Q: What does DD-PBE0 give for CaMgPF [P4/nmm]?
A: The calculated band gap is 2.52 eV.

Q: What does r²SCANh give for K2CdSnI6 [R3] (-1% biaxial strain in the (0001) plane)?
A: The calculated band gap is 1.97 eV.

Task: estimate the r2SCAN result for cubic double perovskite Ba2YNbO6.
Answer: calculated band gap 3.52 eV
When it is measured, the band gap is 3.8 eV (powder, diffuse reflectance).

Task: estimate the HSE06+D3(BJ) result for C10H10AuN2S8 [P-1].
Answer: calculated band gap 0.38 eV

Task: estimate the vdW-DF-C09 result for HfTaNb2S8 [C2/m].
Answer: calculated band gap 0.00 eV

Task: estimate the mTASK result for Li2MgZnN2 [R3m].
Answer: calculated band gap 2.66 eV

Q: What does TASK give for IrSbP [P2_1/c] (biaxial ε_∥ = -0.8%, (001) plane)?
A: The calculated band gap is 1.12 eV.

Task: estimate the PBEsol result for LaAuZn2Si [Imm2] (-2.4% uniaxial strain along [100]).
Answer: calculated band gap 0.00 eV

Task: estimate the HISS result for RhAg6 [I4/mmm].
Answer: calculated band gap 0.00 eV

Task: estimate the HSE06 result for Sm3S4 [I-43d].
Answer: calculated band gap 0.00 eV

Task: estimate the HSE06+D3(BJ) result for Ge2TeSe6 [P-31m] (remark: doubtful).
Answer: calculated band gap 0.28 eV

Q: What does GW (G₀W₀@r²SCAN) give for stannite Cu2ZnSiTe4 (biaxial ε_∥ = +3%, (110) plane)?
A: The calculated band gap is 0.57 eV.
In the lab, unstrained Cu2ZnSiTe4 (tetragonal, I-42m) shows a band gap of 1.47 eV.

Task: estimate the r2SCAN result for MgGa2SSe3 [P1] (+2% uniaxial deformation along [001]).
Answer: calculated band gap 2.55 eV

Q: What does WC give for TiNbSi4 [C2/m]?
A: The calculated band gap is 0.00 eV.

Q: What does PBEsol give for Fe2GaC [P-6m2] ((10-10) biaxial strain, ε_∥ = -3%, ε_⊥ = 0)?
A: The calculated band gap is 0.00 eV.

Task: estimate the rSCAN result for Hf4GaGeB2 [P-6m2] (on the lattice of Hf4GaGeC2).
Answer: calculated band gap 0.00 eV

Task: estimate the PBEsol result for Cr2HgN [Pmmn].
Answer: calculated band gap 0.00 eV

Task: estimate the r²SCAN+D3(BJ) result for Sn3PtS2Se6 [P2/m].
Answer: calculated band gap 0.68 eV

Q: What does HSE06 give for UZn2Ge2 [I4/mmm]?
A: The calculated band gap is 0.00 eV.

Task: estimate the LDA result for PbSiO3 [Pmmn] (same cell size and shape as PbCO3).
Answer: calculated band gap 3.51 eV

Task: estimate the r²SCAN+SOC result for CrCoPt2 [P4/mmm] ((001) biaxial strain, ε_∥ = +4.5%, ε_⊥ = 0).
Answer: calculated band gap 0.00 eV

Q: What does HSE06 give for Rh6SnPb [Cm]?
A: The calculated band gap is 0.00 eV.

Task: estimate the HSE06 result for Fe2Pt3Pd7 [C2/m] (under +3.6% shear between [010] and [100]).
Answer: calculated band gap 0.00 eV

Task: estimate the r2SCAN result for BeCu2SiTeSe3 [P1] (P1 ordering, 67% unlike pairs).
Answer: calculated band gap 1.17 eV

Q: What does EV93 give for InMn2Rh3 [P4/mmm] (+1.6% uniaxial strain along [001], other dimensions held)?
A: The calculated band gap is 0.00 eV.

Q: What does MN12-SX give for ordered Mg0.25Hg0.25Zn0.5Te [Amm2] (biaxial ε_∥ = +2%, (010) plane)?
A: The calculated band gap is 1.15 eV.

Task: estimate the HISS result for Y5ScRh3Pd3 [Imm2].
Answer: calculated band gap 0.00 eV

Task: estimate the B3LYP result for Sr2Li2STeF2 [P4mm].
Answer: calculated band gap 3.72 eV

Task: estimate the HISS result for Sr2AsBr [R-3m] (same cell size and shape as Sr2AsCl).
Answer: calculated band gap 2.23 eV

Q: What does HSE06 give for AlBPSb [Pm]?
A: The calculated band gap is 0.00 eV.

Task: estimate the TM result for WNb6 [I4/mmm].
Answer: calculated band gap 0.00 eV

Q: What does r2SCAN give for ZnMnGe [P4/nmm] (remark: not the ground state)?
A: The calculated band gap is 0.00 eV.